{"formula": "Hf2GeN", "sg": "P63/mmc", "case": "biaxially strained by -1.2% in the (0001) plane", "xc": "LAK", "V/N [A^3/atom]": 15.3}
{"formula": "La3Cd2", "sg": "I4/mmm", "xc": "MS0", "V/N [A^3/atom]": 30.8}
{"formula": "MgSc2SnN4", "sg": "I-42m", "xc": "PET-OMat-S+D3(BJ) (machine-learned potential)", "V/N [A^3/atom]": 14.2}
{"formula": "MnNi", "sg": "P-6m2", "xc": "PET-OMAD-S (machine-learned potential)", "remark": "not the ground state", "V/N [A^3/atom]": 10.2, "experiment": "MnNi (P4/mmm): volume 11.89 Å³/atom (diffraction)"}
{"formula": "Fe5Pt", "sg": "Cmmm", "xc": "GGA-PBEsol", "V/N [A^3/atom]": 12.1}
{"formula": "Cs2KCo3Se6", "sg": "C2/m", "xc": "r²SCAN", "V/N [A^3/atom]": 23.0}
{"formula": "W7Ir", "sg": "C2/m", "xc": "HSE", "V/N [A^3/atom]": 15.6}
{"formula": "Ru7Ir", "sg": "Cmm2", "xc": "PET-MAD-S 1.6 (machine-learned potential)", "V/N [A^3/atom]": 13.6}
{"formula": "MgCd3Hg2S6", "sg": "P3m1", "case": "uniaxial strain ε = +1.6% along [11-20]", "xc": "BEEF-vdW", "V/N [A^3/atom]": 26.6}
{"formula": "LiAlSe2", "sg": "I4/mcm", "xc": "r²SCAN", "V/N [A^3/atom]": 21.4}
{"formula": "L10 VPt", "xc": "HSE12s", "V/N [A^3/atom]": 13.8, "experiment": "volume 14.08 Å³/atom (diffraction)"}
{"formula": "BeZnSi2Sb4", "sg": "I-4", "xc": "HSE", "V/N [A^3/atom]": 25.9}
{"formula": "FeRuRhGe", "sg": "F-43m", "xc": "MACE-MPA-0 (machine-learned potential)", "V/N [A^3/atom]": 13.8}
{"formula": "Nb6VPt", "sg": "Pm-3", "xc": "SG4", "V/N [A^3/atom]": 16.8}
{"formula": "NaLi2Sb", "sg": "Fm-3m", "xc": "HSE", "V/N [A^3/atom]": 19.6}
{"formula": "Zr2PdBi3", "sg": "P-4m2", "xc": "MS-PBEl", "V/N [A^3/atom]": 24.0}